Calculated properties

According to DFT-PBEsol, intermetallic CaLa₃In₂ (P4/mmm) has a calculated E_gap of 0.00 eV.
According to DFT-r2SCAN, LiGaP2S6 (R3) has a volume per atom of 20.8 Å³/atom.
According to DFT-r2SCAN, Zn(OH)2·H2O (P31c) has a total magnetic moment per atom of 0.00 μ_B/atom.
According to DFT-PBEsol, intermetallic Pd₂Ag₁₁Zn₇(113) (P4/mmm) has a surface energy σ of 1.18 J/m2.
According to r2SCAN+U, the (10-14) surface of MgNi(BO3)2 (R-3) (no spin) has a VBM depth below vacuum of 7.69 eV.
At the r2SCAN+rVV10 level, the (011̄3) face of calcium lanthanum bismuth telluride Ca₃La₃Bi₂Te₄ (P3̄m1) shows a WF of 2.90 eV.
According to DFT-r2SCAN, the (01-11) surface of Co2AlSi2 (P-3m1) (no spin) has a surface energy σ of 1.82 J/m2.
At the r2SCAN with independent particles and HSE06's gap level, GaO (P42/m) shows an Abbe's number of 19.6, a polarization anisotropy of the absorption onset of 1.32 eV, an ion-clamped dielectric constant within the independent-particle approximation (IPA) of 3.55, a theoretical maximum solar cell efficiency for a film 500 nm thick of 0.2 % and an abs. coeff. (589 nm) of 0.00 per μm.
At the DFT-r2SCAN level, the magnesium aluminum niobium oxide MgAl₂Nb₄O₁₀ (Pnnm) shows a total magnetic moment per atom of 0.00 μ_B/atom.
According to r2SCAN+U, the hafnium titanium oxide Hf₇Ti₂O₉ (P6̄2m) has a theoretical density of 11.38 g/cm^3, a formation energy ΔEcp relative to the most competing phases of 164 meV atom⁻¹ and an electronic DOS g(EF) of 0.02 per eV per atom.
According to G0W0 from r2SCAN, the magnesium lead nitride Mg₂PbN (R3̄m) has a hot-electron lifetime at 2 eV (G0W0) of 7.1 fs, a λ_IMFP of electrons at an energy of 2 eV (G0W0) of 8.8 nm, a λ_IMFP of electrons at an energy of 5 eV (G0W0) of 1.9 nm, a G0W0 hole lifetime at 2 eV of 6.4 fs and a hot-hole inelastic mean free path λh at 2 eV from one-shot GW of 2.9 nm.
According to Boltzmann equation in PET-MAD, on a structure that the potential relaxed and DFT didn't, the cesium barium bromide CsBa₂Br₅ (Cmcm) (temperature: 300) has a MLIP-BTE average phonon linewidth normalized by frequency at 300 K of 6.56 %.
At the r2SCAN+rVV10 level, Li₂PbSiTe₄(110) (I4̄2m) shows a surface energy σ of 0.36 J/m2.
At the DFT-r2SCAN level, sodium orthostannate (P1̄) shows a ΔHf of -1.71 eV/atom.
At the Meep, on r2SCAN level, the tantalum tungsten nickel boride Ta₃WNi₄B₄ (Pmn2₁) shows a dense-line contrast of the mask of 96.0 % and a best focus (BF) difference between two pitches on the photomask of 5.3 nm.
According to DFT-r2SCAN, δ-molybdenum mononitride (P6₃mc) has a theoretical density of 9.09 g/cm^3, an E_coh per atom of 5.72 eV/atom and an electronic DOS g(EF) of 0.34 per eV per atom. When MoN (hexagonal) is measured, the density is 9.2 g/cm³ (298 K).
According to DFT-r2SCAN, intermetallic Ni₂Ga₃ (P3̄m1) has a total magnetic moment per atom of 0.00 μ_B/atom.
According to DFT-r2SCAN, the hafnium zirconium oxide HfZr₂O₃ (P6̄2m) has a ΔHf of -2.86 eV/atom.
According to r2SCAN+rVV10, from the optical spectrum, anti-CdI2-type silver oxide has a plasma frequency ωp of the free electrons of 4.60 eV.
According to a model fitted to full electron-phonon transport (PBEsol, on bands fitted to HSE06's), the gallium aluminum oxide Ga₃AlO₆ (R3) (carriers: electrons) has a maximum n-type power factor (direction-averaged, from a model fitted to full matrix elements) of 5.5 μW/(cm K²).
At the DFT-r2SCAN level, Be₃O₅Si (P2₁) shows a K0 of 159 GPa.
According to r2SCAN+rVV10, BaAu2S2 (I41/amd) has a modulus of rigidity (G) of 11 GPa and a Young modulus of 30 GPa.
According to DFT-PBEsol, the tantalum niobium selenide TaNb₂Se (P4/nmm) has a theoretical density of 10.11 g/cm^3, a formation energy ΔEcp relative to the most competing phases of 10 meV atom⁻¹ and an electronic DOS g(EF) of 0.67 per eV per atom.
According to DFT-r2SCAN, InLiSSe (P3m1) has a ΔHf of -1.02 eV/atom.
According to r2SCAN+DMFT at 600 K with a fixed double counting, paramagnetic, with an assumed rate for phonons, the scandium cobalt germanide ScCoGe (P6̄2m) (double counting: fixed, bands: r2scan, kelvin: 600) (remark: with mostly assumed scattering) has a DMFT resistivity at 600 K of 71 micro-ohm cm.
At the DFT-r2SCAN level, the copper magnesium sulfide CuMgS₂ (R3m) shows a modulus of rigidity (G) of 17 GPa and a Young modulus of 48 GPa.
According to r2SCAN+rVV10, O₂Sb₂Sr₅(310) (Ima2) has a surface energy σ of 0.82 J/m2.
According to the bands' velocities (r2SCAN, with PBEsol's spin-orbit correction), the titanium tungsten carbide Ti₃WC₄ (P6₃/mmc) (spin-orbit: if heavy) has a Drude plasma energy at the r2SCAN level, with any correction for the spin-orbit interaction of 1.71 eV.
According to r2SCAN+rVV10, the lithium niobium vanadium sulfide Li₂NbVS₄ (Pmma) has a modulus of rigidity (G) of 61 GPa and a Young modulus of 146 GPa.
At the linear response in r2SCAN level, the technetium ruthenium silicide TcRuSi (Pnma) (spin-orbit: if heavy) shows an electron-phonon coupling parameter λel-ph of 0.65.
At the DFT-r2SCAN level, intermetallic SmAu₂Sn (Fm3̄m) (remark: 4f moments left out) shows a total magnetic moment per atom of 0.00 μ_B/atom.
According to DFT-HSE06, MgZn2O3 (Imm2) has a calculated smallest valence-to-conduction band separation at the same k-point of 3.19 eV, a theoretical density of 4.73 g/cm^3 and a formation energy ΔEcp relative to the most competing phases of 42 meV atom⁻¹. In the lab, MgZn2O3 (alloy, P63mc) shows a band gap of 3.99 eV (film, optical transmission).